{"compound": "Na₉Li₄Fe₃Zr₃Ti₅O₂₇", "space_group": "P1", "method": "r2SCAN", "V/N [Å³ per atom]": 11}
{"compound": "Y2NbS5", "space_group": "P1", "method": "r2SCAN+rVV10", "V/N [Å³ per atom]": 20}
{"compound": "AuTiO₃", "space_group": "Cmmm", "method": "HSE06", "V/N [Å³ per atom]": 12}
{"compound": "La₂NiO₃(O₂)", "space_group": "Cc", "method": "r2SCAN+U", "V/N [Å³ per atom]": 13}
{"compound": "HfFeGaH", "space_group": "P4/nmm", "method": "PBEsol", "V/N [Å³ per atom]": 12}
{"compound": "Mg₃N₂", "space_group": "P6₃/mmc", "method": "r2SCAN", "V/N [Å³ per atom]": 13}
{"compound": "LiHgTe₂", "space_group": "R-3m", "method": "r2SCAN+rVV10", "V/N [Å³ per atom]": 25}
{"compound": "Li₆TiSi", "space_group": "Cmcm", "method": "r2SCAN", "V/N [Å³ per atom]": 18}
{"compound": "SrHf2CoP4", "space_group": "Cmmm", "method": "r2SCAN", "V/N [Å³ per atom]": 20}
{"compound": "pyrochlore AlF₃", "method": "r2SCAN", "V/N [Å³ per atom]": 14, "lab value": "AlF3 (R-3c): volume = 10.92 Å³/atom (diffraction)"}
{"compound": "Mn₂SnSiO₆", "space_group": "Pnma", "method": "r2SCAN+U+rVV10", "V/N [Å³ per atom]": 12}
{"compound": "La₅Sb₄P", "space_group": "R3m", "method": "r2SCAN+rVV10", "V/N [Å³ per atom]": 33}
{"compound": "Zn₂Ru₂O₅", "space_group": "C2/m", "method": "r2SCAN", "V/N [Å³ per atom]": 11}
{"compound": "WSb₂F", "space_group": "C2/m", "method": "r2SCAN+rVV10", "V/N [Å³ per atom]": 23}
{"compound": "ZnCr₂ZrSe₆", "space_group": "Cm", "method": "r2SCAN+rVV10", "V/N [Å³ per atom]": 22}
{"compound": "BeSnBi₂", "space_group": "P4/nmm", "method": "r2SCAN+rVV10", "V/N [Å³ per atom]": 27}
{"compound": "TiF2", "space_group": "P-31m", "method": "r2SCAN+U", "V/N [Å³ per atom]": 13, "lab value": "TiF2 (Fm-3m): volume = 11.42 Å³/atom (diffraction)"}
{"compound": "Ti₃CrC", "space_group": "P4/nmm", "method": "r2SCAN", "V/N [Å³ per atom]": 14}
{"compound": "FeCoPt₂", "space_group": "P4/mmm", "method": "r2SCAN", "V/N [Å³ per atom]": 14}
{"compound": "FeCrTe₅", "space_group": "Pnnm", "method": "r2SCAN+rVV10", "V/N [Å³ per atom]": 25}
{"compound": "La₃Mg₄Sb₅O₂₁", "space_group": "C2", "method": "r2SCAN+U", "V/N [Å³ per atom]": 13}
{"compound": "BaSnNbN₃", "space_group": "P2₁/c", "method": "r2SCAN+rVV10", "V/N [Å³ per atom]": 17}
{"compound": "ScAlTiO₅", "space_group": "Cmc2₁", "method": "r2SCAN", "V/N [Å³ per atom]": 11}
{"compound": "Mg2MnRuN4", "space_group": "P-1", "method": "r2SCAN", "V/N [Å³ per atom]": 9}
{"compound": "Ti₁₁B₁₈C₂", "space_group": "R-3m", "method": "r2SCAN", "V/N [Å³ per atom]": 9}
{"compound": "NaSrBiSe₃", "space_group": "C2/m", "method": "r2SCAN", "V/N [Å³ per atom]": 28}
{"compound": "SrV₂O₅", "space_group": "C2/c", "method": "r2SCAN+U", "V/N [Å³ per atom]": 14}
{"compound": "Ir2MnSn", "space_group": "I4/mmm", "method": "r2SCAN", "V/N [Å³ per atom]": 15}
{"compound": "ZnScO2", "space_group": "P3m1", "method": "r2SCAN", "V/N [Å³ per atom]": 12}
{"compound": "CaPt₃O₆", "space_group": "Cmmm", "method": "r2SCAN", "V/N [Å³ per atom]": 12}
{"compound": "SrFe₂O₅", "space_group": "R-3m", "method": "r2SCAN+U", "V/N [Å³ per atom]": 11}
{"compound": "Ba₃CaGeN₄", "space_group": "C2", "method": "r2SCAN", "V/N [Å³ per atom]": 20}